Ba16TiOsW6O40 (Cm) by HSE06 → average volume per atom 15.4 A^3/atom
Co3Cu2Si (P21/m) by r2SCAN → average volume per atom 11.0 A^3/atom
Pd$_8$S (R$\bar{3}$m, No. 166) by r2SCAN → average volume per atom 15.8 A^3/atom
WNiPt (Pmmn, No. 59) by r2SCAN → average volume per atom 13.8 A^3/atom
Sr4MgSiTe2Se (P4/nmm) by r2SCAN+rVV10 → average volume per atom 31.9 A^3/atom
Mn$_3$Fe$_3$Si$_2$ (R3m, No. 160) by r2SCAN → average volume per atom 11.9 A^3/atom
Sc3Ta2S10 (P-1), no spin by r2SCAN+D4 → average volume per atom 21.5 A^3/atom
NiIn3 (Cmcm) by r2SCAN → average volume per atom 20.0 A^3/atom
Sc5Hf3O9N3 (R-3) by HSE06 → average volume per atom 12.2 A^3/atom
BaSc$_{11}$Zr$_4$N$_{16}$ (I4/mmm, No. 139) by r2SCAN → average volume per atom 12.1 A^3/atom
Co$_4$Ga$_3$Ge (Im$\bar{3}$m, No. 229) by r2SCAN → average volume per atom 11.7 A^3/atom
Ge3MoTe3O2F16 (C2) by r2SCAN+rVV10 → average volume per atom 14.9 A^3/atom
TbMoSi (Pmmn, No. 59) by r2SCAN → average volume per atom 19.5 A^3/atom
Ca$_4$Ga$_4$Al$_2$O$_{12}$(O$_2$) (Cm, No. 8) by HSE06 → average volume per atom 15.3 A^3/atom
NaAgF$_4$ (Cmc2$_1$, No. 36) by r2SCAN+rVV10 → average volume per atom 13.3 A^3/atom [measured: NaAgF4 (I4/mcm): volume 13.50 Å³/atom (diffraction)]
Re$_7$Os (Fm$\bar{3}$m, No. 225) by r2SCAN → average volume per atom 14.7 A^3/atom
SnF$_4$ (tin(IV) fluoride) (I4/mmm, No. 139) by r2SCAN+rVV10 → average volume per atom 12.7 A^3/atom [measured: volume 13.01 Å³/atom (diffraction)]
SrCaMg$_4$N$_4$ (P2$_1$/m, No. 11) by HSE06 → average volume per atom 13.6 A^3/atom
Ag$_5$Ta$_4$O$_{12}$ (F$\bar{4}$3m, No. 216) by r2SCAN → average volume per atom 13.6 A^3/atom
C14 MgZn$_2$ by r2SCAN → average volume per atom 16.0 A^3/atom [measured: volume 16.23 Å³/atom (diffraction)]
CsSr$_2$Ni$_2$Ir$_4$Ge$_2$Si$_2$As$_2$ (I4/mmm, No. 139) by r2SCAN → average volume per atom 20.0 A^3/atom
NbTcTe (F$\bar{4}$3m, No. 216) by r2SCAN → average volume per atom 19.9 A^3/atom
Cr3Pt2N2 (P-3m1) by r2SCAN → average volume per atom 11.3 A^3/atom
YNiTl (Pmma, No. 51) by r2SCAN → average volume per atom 20.6 A^3/atom
Fe$_{10}$GaB$_3$ (Fm$\bar{3}$m, No. 225) by r2SCAN → average volume per atom 10.7 A^3/atom
Y$_2$Te$_3$ (yttrium(III) telluride) (C2/m, No. 12) by r2SCAN+D4 → average volume per atom 34.9 A^3/atom
CoAu$_4$Al$_4$ (Cmmm, No. 65) by r2SCAN → average volume per atom 15.8 A^3/atom
WMn$_2$Pt$_5$ (Cmmm, No. 65) by r2SCAN → average volume per atom 14.9 A^3/atom
Na$_3$Ge$_5$SbO$_{14}$ (P321, No. 150) by r2SCAN → average volume per atom 12.7 A^3/atom
Sc5Se6S2 (P21) by r2SCAN → average volume per atom 24.2 A^3/atom
AlGeTe (P3m1, No. 156) by r2SCAN+rVV10 → average volume per atom 28.1 A^3/atom
LaRuSi (P4/nmm, No. 129) by r2SCAN+rVV10 → average volume per atom 21.3 A^3/atom [measured: volume 20.92 Å³/atom (diffraction)]